Computed values

* ilmenite-type NaNbO3 (R-3): LDA volume per atom 12.5 Å3/atom; vs experiment: volume = 12.83 Å³/atom (diffraction)
* Ni2GdDyB8 (I4/mmm): PBE+U volume per atom 10.1 Å3/atom